KLaZrTiO6 [I-4], +1.5% biaxial strain in the (001) plane
functional: HSE03
calculated smallest direct gap: 3.722 eV

Sr2SnZrO6 [P4/mmm], at 12 GPa
functional: rigid-ion Morse (force field)
volume: 13.1 Å³ per atom

Ba2SbI [P4/mmm]
functional: DFT (PBE)
volume: 45.2 Å³ per atom

Ta2O5 [Pmmn], +2.25% biaxial strain in the (010) plane
functional: DFT (PBE)
longest distance from Ta to its first shell of neighbours: 2.184 Å
strain normal to the (010) plane: -1.791 %

ZrHf3O8 [P-4m2]
functional: MACE-MPA-0 (machine-learned potential)
volume: 14.4 Å³ per atom

TiSi2O6 [C2], +1.5% biaxial strain in the (001) plane, other dimensions held
functional: r2SCAN+D3(BJ)
calculated band gap: 4.81 eV

RbAgO [I4/mmm], started as I4/mmm
functional: HSE06@PBE
calculated band gap: 2.98 eV

FeB [Cmcm]
functional: WC
remark: doubtful: it includes the strain energy of another functional's geometry
energy relative to the Pnma structure: 2.42 meV/atom

Mn7Zn5B3 [Pmma]
functional: DFT (PBE)
lattice constant a: 11.09 Å
lattice constant b: 2.791 Å
lattice constant c: 11.04 Å

PdSe [Fm-3m]
functional: PET-OMAD-S (machine-learned potential)
volume: 17.5 Å³ per atom
expt.: PdSe (P42/mbc): volume 19.50 Å³/atom (153 K, diffraction)

ScYTi2O6 [R32], at 4.5 GPa
functional: DFT (PBEsol)
magnetic moment: 0.18 μB per atom

Mg4SSe2Te [Pmm2]
functional: DFT (PBE)
remark: doubtful: it includes the strain energy of another functional's geometry
formation energy: -1.18 eV per atom

RuCo5 [P2/m]
functional: DFT (PBE)
shortest distance from Co to its first shell of neighbours: 2.464 Å
longest distance from Co to its first shell of neighbours: 2.573 Å

Au3Br2I [I4/mmm]
functional: PBE+D3
density of states within about 0.2 eV of the Fermi level: 0.387 states/eV per atom

In2AlP2Sb [Imm2], +2% uniaxial strain along [001]
functional: SCAN
remark: doubtful
hole mass (harmonic mean over directions): 0.137 m_e

Li6SbBi [R-3m], -0.5% biaxial strain in the (0001) plane
functional: PET-OMAD-S+D3(BJ) (machine-learned potential)
energy relative to the unstrained cell: 0.269 meV/atom
mean in-plane stress, positive in tension: -0.539 GPa